Ag6Al5InO12 (space group P-31m) by RPBE (remark: doubtful: it includes the strain energy of another functional's geometry) → heat of formation -1.58 eV per atom
Sn6SiC5 (space group Cm), at 4 GPa by r2SCAN → maximum distance from Sn to its first-shell neighbors 3.761 Å, (V − V0)/V0 -10.42 %
PbGe9 (space group Imm2) by SevenNet-l3i5 (machine-learned potential) → lowest zone-center optical phonon frequency (negative if imaginary) 37.34 cm-1
ZrTiN2 (space group P4/mmm) by PBE → cell volume per atom 11.0 A^3/atom
InB4Sb5 (space group R3m) by r2SCAN (remark: doubtful) → near-Fermi-level density of states (DOS, window half-width ≈ 0.2 eV) 0.229 states/eV per atom
Mg3Ni2Ga (space group Fd-3m) by PBE → cell volume per atom 15.8 A^3/atom [experiment: volume 15.80 Å³/atom (293 K, diffraction)]
Bi2ScSbSe2Te4, atomically thin sheet, +6% in-plane biaxial strain by HSE06 (remark: doubtful) → conduction band minimum below the vacuum level 5.01 eV
LiAsBr4 (space group C2/m) by HSE06 → calculated band gap 2.68 eV
InAuPdSn (space group P3m1) by PET-MAD-S 1.6 (machine-learned potential) → B0 89 GPa
orthorhombic ruthenium diboride, uniaxial strain ε = -2.4% along [100] by PBE → near-Fermi-level density of states (DOS, window half-width ≈ 0.2 eV) 0.206 states/eV per atom, total energy per atom referenced to zero strain 6.725 meV atom⁻¹, stress along the uniaxial loading direction (positive for tension) -10.46 GPa
W2PtNi (space group Pmmm), (001)-plane biaxial strain: +1% by PET-OMat-S (machine-learned potential) → lowest zone-center optical phonon frequency (negative if imaginary) 68.89 cm-1
MgPbO3 (space group R3c) by PBEsol → calculated band gap 0.86 eV
CsFeMo2O8 (space group P-3m1) by r2SCAN → calculated band gap on the k-point mesh, which may exceed the true gap (0 if below 0.1 eV) 1.97 eV
Sr3Hf3In2C2 (space group P-4m2) by PET-OMat-S (machine-learned potential) → lowest zone-center optical phonon frequency (negative if imaginary) -300.2 cm-1
KO (space group P-62m) by PBEsol → unit-cell parameter a 6.994 Å, cell length c 5.029 Å, crystallographic density Dx 2.576 g/cc, mean nearest-neighbor separation 2.074 Å [experiment: KO (Cmce): density 2.4 g/cm³]
double perovskite cesium sodium indium chloride, (001)-plane biaxial strain: -1.6% by PBE → electron effective mass m* 0.44 m_e
Sr2Y2CP2 (space group P-6m2), uniaxial strain ε = +1.5% along [1-100] by PBEsol → mean transverse strain ε_trans -0.543 %
Cs4SeS4 (space group P-43m), (111)-plane biaxial strain: +3% by r2SCAN → calculated minimum direct energy gap 1.702 eV
KAlZr2O6 (space group Amm2), starting from the Amm2 structure by r2SCAN → heat of formation -3.09 eV per atom
Na2TaNbO6 (space group Amm2), uniaxial strain ε = +0.8% along [010] by PBE → cell volume per atom 12.7 A^3/atom
Li2Zn (space group R3m), in the Li2Ag lattice by PBE → near-Fermi-level density of states (DOS, window half-width ≈ 0.2 eV) 0.414 states/eV per atom, mean carrier speed at the Fermi energy 7.802 10⁵ m/s
PbBaZr2O6 (space group P4/mmm), uniaxial ε_[100] = +2%, ε⊥ = 0 by PET-MAD-S 1.6 (machine-learned potential) → total energy per atom referenced to zero strain 5.343 meV atom⁻¹, stress along the uniaxial loading direction (positive for tension) 5.648 GPa
HfTi2O6 (space group C222) by PBE0 → calculated minimum direct energy gap 6.174 eV
CuO2 (copper dioxide) (space group Fd-3m) by PBE → magnetization M 0.33 Bohr magnetons per atom